DFT results

| Crystal | Symmetry | System | Theory | Remark | Result | measured |
|---|---|---|---|---|---|---|
| Sc2GaN3 | Immm | +3.6% uniaxial strain along [100], other dimensions held | DFT-PBEsol | - | strain energy Es 17.61 meV atom⁻¹; applied uniaxial stress (σ > 0 for tension) 14.39 GPa | - |
| rock-salt ClLi | - | -2% [111] uniaxial strain | BLYP | - | strain energy Es 1.444 meV atom⁻¹; applied uniaxial stress (σ > 0 for tension) -1.156 GPa | - |
| anatase TiO2 | I41/amd | -3% biaxial strain in the (110) plane, other dimensions held | Buckingham (force field) | without LO-TO splitting | highest optical phonon frequency at Γ 925 cm^-1 | unstrained TiO2 (anatase, I41/amd): highest zone-centre phonon = 639 cm⁻¹ (powder, Raman) |
| RbS2Y | No. 166 | +1% (11-20) biaxial strain | DFT-PBE | - | atomic volume 28.1 Å3/atom | unstrained RbS2Y (R-3m): volume = 26.95 Å³/atom (302 K, diffraction) |
| Eu3FeO | No. 221 | - | DFT-PBEsol | doubtful | density of states within about 0.2 eV of the Fermi energy 2.681 states/eV per atom; degree of spin polarisation around EF 9.56 % | - |
| AuNaO4Sc2 | No. 12 | -2.4% [100] uniaxial strain | DFT-PBE | - | longest Sc–X distance (X = first-shell neighbor) 2.202 angstrom; average transverse strain 0.803 % | - |
| CoMnPd2 | No. 8 | - | DFT-PBE | - | density of states within about 0.2 eV of the Fermi energy 0.765 states/eV per atom; average electron speed at the Fermi level 3.216 10⁵ m/s; degree of spin polarisation around EF -60.48 %; largest on-site spin moment 3.690 μB | - |
| CuAu-I AlAs2Ga | - | - | B3LYP | - | calculated lowest direct bandgap 2.061 eV | - |
| GeSSe | No. 156 | - | PET-MAD-S 1.6+D3(BJ) (machine-learned potential) | - | bulk elastic modulus 39 GPa | - |
| BiO6Pb2Ta | No. 25 | - | DFT-PBE | - | lowest ω_opt(Γ) (< 0 if imaginary) -133.3 cm^-1 | - |
| GeO2Zn | No. 62 | - | r²SCAN+rVV10 | doubtful: it includes the strain energy of another functional's geometry | formation enthalpy -1.17 eV/atom | - |
| BeFeNi2 | No. 123 | +2.25% (001) biaxial strain | optB88-vdW | - | magnetic moment per atom 0.82 μ_B/atom | - |
| Th2S3-type O3Ti2 | - | - | PET-OMat-S (machine-learned potential) | - | atomic volume 9.2 Å3/atom | O3Ti2 (R-3c): volume = 10.53 Å³/atom (diffraction) |
| SrIrCd4 | Pmma | - | optB88-vdW | doubtful: it includes the strain energy of another functional's geometry | formation enthalpy -0.21 eV/atom | - |
| Ta2NbRu3 | P4/mmm | - | DFT-PBEsol | - | density ρ 13.46 g cm⁻³; mean nearest-neighbour (NN) spacing 2.685 angstrom; unit-cell edge length a 3.043 angstrom; lattice parameter c 10.10 angstrom; average distance from the Ta site to its 8 nearest neighbors 2.682 angstrom | - |
| CoO6Ta2 | No. 136 | ferromagnetically ordered | DFT-PBEsol | - | magnetic moment per atom 0.33 μ_B/atom | - |
| Cl6Cs2LiSc | No. 225 | P = 4 GPa | PBE0 | - | calculated electronic band gap 6.18 eV | - |
| CaCu2P2 | No. 139 | - | DFT-PBEsol | - | atomic volume 15.1 Å3/atom | - |
| B2 YRh | Pm-3m | -2.25% uniaxial strain along [001], other dimensions held | DFT-PBEsol | - | calculated electronic band gap 0.00 eV | - |
| GaMgO4Sc | No. 160 | +3% biaxial (0001) strain at constant perpendicular cell length | SevenNet-l3i5 (machine-learned potential) | - | strain energy Es 21.73 meV atom⁻¹; avg. in-plane stress (+ = tension) 9.321 GPa | - |
| Al2As5GaIn2 | No. 160 | -3% (11-20) biaxial strain | DFT-PBEsol | - | strain along the (11-20) plane normal 2.286 % | - |
| FeNbO2Se2 | No. 10 | opposite spins on successive (100) layers | rev-vdW-DF2 | - | atomic volume 15.9 Å3/atom | - |
| Al3GaS6 | No. 146 | +0.75% [0001] uniaxial strain | DFT-PBE | - | static εr 18.9 | - |
| Al2As6Ga5Sb | No. 160 | - | SevenNet-0 (machine-learned potential) | - | single-crystal elastic constant C44 20.38 GPa; ν (Hill average) 0.311; estimated Vickers hardness (empirical correlation) 3.600 GPa; aggregate compressional wave velocity VP 4.303 km s⁻¹; transverse sound velocity vt of the polycrystalline aggregate 2.253 km s⁻¹; Debye temperature ΘD from the average sound velocity 258.0 K | - |
| Ba3O9Pb2Sn | No. 65 | P = 10 GPa | DFT (LDA) | - | atomic volume 14.1 Å3/atom | - |
| Cu2EuSb2 | No. 129 | - | PBE+U | - | atomic volume 22.7 Å3/atom | - |
| B1 CHf | - | - | PW91 | - | density of states within about 0.2 eV of the Fermi energy 0.140 states/eV per atom | - |
| Hg2Mg2Se3Te | No. 8 | - | PBEsol+D3(BJ) | doubtful: it includes the strain energy of another functional's geometry | formation enthalpy -0.56 eV/atom | - |
| SiGe5N8 | Pm | +1.2% biaxial strain in the (001) plane | CHGNet 0.3.0 (machine-learned potential) | - | strain energy Es 2.323 meV atom⁻¹; avg. in-plane stress (+ = tension) 2.495 GPa | - |
| Ag3AsSe3 | No. 161 | -3% biaxial (0001) strain at constant perpendicular cell length | HSE06@PBE | - | calculated electronic band gap 1.16 eV | - |
| MgZn2Te3 | P3m1 | - | HSE06@PBE | - | calculated electronic band gap 2.23 eV | - |
| Cr2Sc3Si3 | No. 63 | - | DFT-PBE | - | atomic volume 16.9 Å3/atom | - |